{"compound": "Ca4Sb2S", "space_group": "I-42d", "system": "+1% (001) biaxial strain, out-of-plane dimension fixed", "method": "HSE06 hybrid DFT", "computed smallest direct gap [eV]": 1.784, "energy relative to the unstrained cell [meV/atom]": 1.734, "mean in-plane stress, positive in tension [GPa]": 0.984}
{"compound": "CsCuAs", "space_group": "C2/m", "system": "(100) in-plane biaxial strain of -1%", "method": "DFT (PBEsol)", "volume [Å³/atom]": 30}
{"compound": "MnBiNO", "space_group": "P4/nmm", "system": "at p = 12 GPa", "method": "DFT (PBEsol)", "volume [Å³/atom]": 12}
{"compound": "KBa2BiO5", "space_group": "Immm", "method": "DFT-LDA", "computed band gap [eV]": 1.6}
{"compound": "HfZrTi2Pd4Cu4Ga4", "space_group": "I-42m", "method": "DFT (PBEsol)", "volume [Å³/atom]": 15}
{"compound": "Fe7Pt", "space_group": "P4/mmm", "method": "SevenNet-0 (machine-learned potential)", "formation energy [eV/atom]": -0.1}
{"compound": "HfNiSi2", "space_group": "Pmn21", "system": "on the lattice of NiPtSi2", "method": "r2SCAN meta-GGA", "density of states within about 0.2 eV of the Fermi level [states/eV per atom]": 0.281}
{"compound": "Na4GaCl5", "space_group": "C2/m", "system": "+2% biaxial strain in the (001) plane, other dimensions held", "method": "HSE06 hybrid DFT", "computed smallest direct gap [eV]": 4.944, "energy relative to the unstrained cell [meV/atom]": 2.504, "mean in-plane stress, positive in tension [GPa]": 1.045}
{"compound": "ZrTiIr4Cu2", "space_group": "P4/mmm", "system": "-1% biaxial strain in the (100) plane", "method": "r2SCAN meta-GGA", "computed band gap [eV]": 0.0}
{"compound": "Rb2K2AgAuP2", "space_group": "Pm", "method": "r2SCAN meta-GGA", "formation energy [eV/atom]": -0.5}
{"compound": "Cu3Au-type Pt3Sn", "system": "under uniaxial strain of +2% in the [111] direction, other dimensions fixed", "method": "AM05", "density of states within about 0.2 eV of the Fermi level [states/eV per atom]": 0.311, "mean Fermi velocity [10⁵ m/s]": 3.004, "energy relative to the unstrained cell [meV/atom]": 6.144, "uniaxial stress, positive in tension [GPa]": 6.240}
{"compound": "Sr4AuZn3", "space_group": "Pmm2", "system": "-1% biaxial strain in the (001) plane", "method": "PET-MAD-S 1.6 (machine-learned potential)", "volume [Å³/atom]": 31}
{"compound": "SrScIr2Ga2", "space_group": "P-3m1", "method": "r2SCAN meta-GGA", "density [g/cm³]": 8.935, "mean distance to the nearest neighbour [Å]": 2.722, "lattice constant a [Å]": 4.376, "lattice constant c [Å]": 7.357, "mean distance from the Ir site to its 7 nearest neighbours [Å]": 2.646}
{"compound": "LaNiBi2", "space_group": "P4/nmm", "method": "DFT-LDA", "density of states within about 0.2 eV of the Fermi level [states/eV per atom]": 0.687}
{"compound": "ZnInAsSe", "space_group": "R3m", "method": "AK13", "computed smallest direct gap [eV]": 1.273}
{"compound": "Bi2O2Se", "space_group": "I4/mmm", "system": "+1.5% uniaxial strain along [100], other dimensions held", "method": "DFT-LDA", "computed band gap [eV]": 0.2}
{"compound": "Fe3Zn", "space_group": "Immm", "method": "DFT-LDA", "remark": "doubtful: it includes the strain energy of another functional's geometry", "energy relative to the Fm-3m structure [meV/atom]": -24.38}
{"compound": "TiAlPt10P2", "space_group": "I4/mmm", "method": "DFT (PBEsol)", "computed band gap [eV]": 0.0}
{"compound": "Na2SrCdSb2", "space_group": "P-4m2", "method": "r2SCAN meta-GGA", "remark": "doubtful", "hole mass (harmonic mean over directions) [m_e]": 1.768}
{"compound": "MgCdPd4Ga2", "space_group": "P4/mmm", "method": "r2SCAN+rVV10", "volume [Å³/atom]": 15}
{"compound": "Nb3Mo2Ru", "space_group": "Cmmm", "method": "HSE06 hybrid DFT", "remark": "doubtful: it includes the strain energy of another functional's geometry", "formation energy [eV/atom]": -0.3}
{"compound": "C12H8N2O4", "space_group": "P-1", "method": "rVV10", "volume [Å³/atom]": 9, "experimental value": "volume = 9.78 Å³/atom (298 K, diffraction)"}
{"compound": "Sr4TeSe3", "space_group": "P4/mmm", "method": "HSE06 hybrid DFT", "computed band gap [eV]": 2.8}
{"compound": "WSeTe", "space_group": "P3m1", "method": "HSE06 hybrid DFT", "density of states within about 0.2 eV of the Fermi level [states/eV per atom]": 0.232}